[optB88-vdW] Al (Fm-3m), started as fcc: volume = 16.6 Å³ per atom [expt.: volume 16.60 Å³/atom (diffraction)]
[PET-OMat-S (machine-learned potential)] AlGaP2 (P-4m2), -1% biaxial strain in the (001) plane: strain energy E_s = 1.724 meV/atom, mean in-plane normal stress in the tension-positive convention = -1.334 GPa
[DFT (PBEsol)] La₂InGaO₆ (R3): bulk elastic modulus = 136 GPa
[DFT (PBE)] ordered Mg₀.₅Zn₀.₅O (P3m1): formation enthalpy = -2.04 eV per atom
[optB88-vdW] SnVH₃ (Cmcm): net magnetization = 0.30 μ_B/atom
[PET-OMat-S (machine-learned potential)] PtPdSi2 (Pmc21), +1% biaxial strain in the (001) plane: strain energy E_s = 2.073 meV/atom, mean in-plane normal stress in the tension-positive convention = 2.059 GPa
[GLLB-SC] Ba₂HfZrO₆ (P4/mmm) (remark: doubtful: the result may have an error that comes from the set-up or the analysis): m_e* = 0.58 m_e
[DFT (r2SCAN)] Rb2PtCl4 (P4/mmm): lowest Γ-point phonon frequency excluding acoustic modes (imaginary reported as negative) = 66.22 cm⁻¹
[revTPSS] CdZnTe2 (R3m), -3.6% biaxial strain in the (0001) plane, other dimensions held: directionally averaged hole effective mass (harmonic mean) = 0.207 m_e
[DFT (PBE)] Nd₂NiO₄ (I4/mmm), 6 GPa (remark: not the ground state; doubtful): density of states within about 0.2 eV of the Fermi energy = 0.510 states/eV per atom, spin polarization ratio near the Fermi energy = 48.49 %
[DFT (PBEsol)] ordered Ga₀.₅Al₁.₅O₃ (R3̄), ε_[112̄0] = +1%, uniaxial: m_e* = 0.35 m_e
[revPBE] Ga₆P₅As (P4̄m2), ε_[100] = +0.5%, uniaxial: directionally averaged hole effective mass (harmonic mean) = 0.205 m_e
[DFT (LDA)] CoVS2Br2, sheet (remark: doubtful): work function φ = 5.11 eV
[rev-vdW-DF2] AlB₃N₃As (Imm2): volume = 11.9 Å³ per atom
[HSE06@PBE] Ga₂AlN₃ (Immm), uniaxial [001] strain of +1%, laterally clamped: computed bandgap = 2.41 eV [expt.: Ga2AlN3 (alloy, P63mc): band gap 4.09 eV (film, photoluminescence peak)]
[HSE06@PBE] Li₆O₂ClBr (P4/mmm), under biaxial strain of -2% in the (001) plane: computed minimum direct band gap = 6.141 eV
[SevenNet-0 (machine-learned potential)] MgAg₂SiS₄ (I4̄), under biaxial strain of +4.5% in the (001) plane: strain energy E_s = 12.23 meV/atom, mean in-plane normal stress in the tension-positive convention = 1.962 GPa
[GW (G0W0@PBE)] Mg₃SeTe₂ (P6̄m2): computed bandgap = 1.30 eV
[DFT (PBEsol)] InGa2AlO6 (R3), -1% uniaxial strain along [11-20] (remark: doubtful): directionally averaged hole effective mass (harmonic mean) = 1.592 m_e
[SevenNet-0 (machine-learned potential)] Cd₃Ga₂SiO₈ (Cm): formation enthalpy = -1.55 eV per atom
[DFT (PBEsol)] Mo₅B₆ (Cmmm), under biaxial strain of +1.5% in the (001) plane: volume = 9.9 Å³ per atom
[GW (G0W0@PBE)] InAlSb2 (P-4m2): computed minimum direct band gap = 0.784 eV
[GLLB-SC] ordered Sn₀.₅Si₀.₅O₂ (P2₁/c), (001)-plane biaxial strain: +2.4%, cell clamped out of plane: directionally averaged hole effective mass (harmonic mean) = 1.780 m_e
[r2SCAN+rVV10] Mo₂Re₂SSe₇ (P3m1), 4 GPa: density of states within about 0.4 eV of the Fermi energy = 0.532 states/eV per atom